Calculated properties

Q: What does DFT (r2SCAN) give for ErPtAs (P63/mmc)?
A: The formation enthalpy is -1.37 eV/atom.

Q: What does r2SCAN+U give for Ta2CoMg2O8 (C2/c)?
A: The formation enthalpy is -2.89 eV/atom.

Task: estimate the r2SCANh result for Mo2MgO4 (Fd-3m).
Answer: formation enthalpy -2.13 eV/atom

Q: What does DFT (r2SCAN) give for InSc3O6 (Ia-3)?
A: The formation enthalpy is -3.33 eV/atom.

Task: estimate the DFT (r2SCAN) result for GaFeY (Imma).
Answer: formation enthalpy -0.33 eV/atom

Task: estimate the DFT (r2SCAN) result for Bi2WO6 (C2/m).
Answer: formation enthalpy -1.82 eV/atom
As measured, Bi2WO6 (Pca21) has a formation enthalpy of -1441 kJ/mol (oxide-melt solution calorimetry).

Task: estimate the DFT (r2SCAN) result for MnSr2TeO6 (P2_1/c).
Answer: formation enthalpy -2.33 eV/atom

Task: estimate the revTPSS result for GaTa3C (Cmcm).
Answer: formation enthalpy -0.57 eV/atom